Computed values

| Formula | Space group | System | Method | Remark | Calculated direct band gap [eV] | expt. |
|---|---|---|---|---|---|---|
| Rb2AgNbS4 | - | (010)-cut slab, about 14 Å thick, with O for the outermost S | HISS+SOC | - | 3.473 | - |
| hexagonal zinc indium sulfide | P63mc, No. 186 | - | rev-vdW-DF2 | doubtful: the gap is so narrow that the bands may be crossed or inverted | 0.132 | band gap 2.46 eV (powder, diffuse reflectance) |